Computed values

Q: What does HSE06@PBE give for ordered Hf0.75Zr0.25S2 (C2/m, No. 12)?
A: The theoretical smallest valence-to-conduction band gap at the same k-point is 1.776 eV.

Task: estimate the revPBE+D3 result for Cd2AsI (P3m1, No. 156) ([0001], [1-100] shear strain component = +3%) (remark: doubtful: the gap is so narrow that the bands may be crossed or inverted).
Answer: theoretical smallest valence-to-conduction band gap at the same k-point 0.051 eV

Q: What does PBEsol0 give for Hg4BeSeTe4 (R3m, No. 160)?
A: The theoretical smallest valence-to-conduction band gap at the same k-point is 0.635 eV.

Q: What does HSE06@PBE give for hexagonal GeSb4Te7 (P-3m1) (remark: doubtful: the step to a band edge, which was taken from another method's bands, may not hold here)?
A: The theoretical smallest valence-to-conduction band gap at the same k-point is 0.240 eV.

Task: estimate the PW91 result for Ge4SSe2Te (Pm).
Answer: theoretical smallest valence-to-conduction band gap at the same k-point 0.710 eV

Task: estimate the DFT-r2SCAN result for NaNbS2 (P63/mmc, No. 194).
Answer: theoretical smallest valence-to-conduction band gap at the same k-point 1.475 eV

Task: estimate the HSE06@PBE result for InGaAlN3 (Cm).
Answer: theoretical smallest valence-to-conduction band gap at the same k-point 2.355 eV

Task: estimate the PBE+D3(BJ) result for ZnSnO2 (P4mm, No. 99) (keeping the CdSnO2 lattice).
Answer: theoretical smallest valence-to-conduction band gap at the same k-point 1.827 eV

Task: estimate the DFT-PBE result for KLaZr2O6 (I-42m, No. 121) ((001) biaxial strain, ε = +1.6%).
Answer: theoretical smallest valence-to-conduction band gap at the same k-point 3.481 eV

Q: What does DFT (LDA) give for AgO4I (I-42m, No. 121) (remark: doubtful: the gap is so narrow that the bands may be crossed or inverted)?
A: The theoretical smallest valence-to-conduction band gap at the same k-point is 0.777 eV.

Task: estimate the DFT-PBEsol result for CsPbBr2Cl (P4/mmm, No. 123) ((100) biaxial strain, ε = +1.6%).
Answer: theoretical smallest valence-to-conduction band gap at the same k-point 1.544 eV
As measured, unstrained CsPbBr2Cl (alloy, Pnma) has a band gap of 2.59 eV.

Q: What does HSE03 give for Bi2Te3 (R-3m, No. 166)?
A: The theoretical smallest valence-to-conduction band gap at the same k-point is 0.454 eV.
As measured, Bi2Te3 (R-3m) has a smallest direct gap of 0.18 eV.